DFT results

With MACE-MPA-0 (machine-learned potential), we obtain for MgPbGe2N4 (space group Cm) (at p = 2.5 GPa) a cell volume per atom of 13.8 Å³/atom.
Calculations on InGaAlSb3 (space group P3m1) with DFT-PBE yield a cell volume per atom of 32.5 Å³/atom.
Calculations on anti-PbCl2-type Cs2S with PET-OMAD-S (machine-learned potential) yield a cell volume per atom of 38.3 Å³/atom. Experiment gives it a volume of 39.93 Å³/atom (diffraction).
With rigid-ion Morse (force field), we obtain for 2H-CuScO2 ((0001) in-plane biaxial strain of -1%) a cell volume per atom of 12.5 Å³/atom. Experimentally, unstrained CuScO2 (P63/mmc) has a volume of 12.77 Å³/atom (100 K, diffraction).
Calculations on NbW2MoSi8 (space group P2/m) with DFT (LDA) yield a cell volume per atom of 13.5 Å³/atom.
Calculations on CoCu3Al3 (space group Imm2) with MACE-MPA-0 (machine-learned potential) yield a cell volume per atom of 12.8 Å³/atom.
Calculations on Al2PAs (space group P-4m2) (P-4m2 ordered phase, 67% dissimilar pairs) with PW91 yield a cell volume per atom of 22.1 Å³/atom.
With PBE+D3(BJ), we obtain for cubic RuSe2 a cell volume per atom of 17.4 Å³/atom. Experiment gives it a volume of 17.42 Å³/atom (diffraction).